Simulation summary

compound; symmetry; system; functional; a-axis length [Å]; ρ [g/cc]; average nearest-neighbor distance [Å]; shortest Ru–neighbor distance in the first coordination shell [Å]; maximum distance from Ru to its first-shell neighbors [Å]; (V − V0)/V0 [%]; expt.
Zr4Ru2N; Fd-3m, cubic; at 4 GPa; PBEsol; 12.18; 8.542; 2.439; 2.662; 3.164; -1.986; Zr4Ru2N (Fd-3m) at ambient pressure: a = 12.3 Å (powder, X-ray diffraction)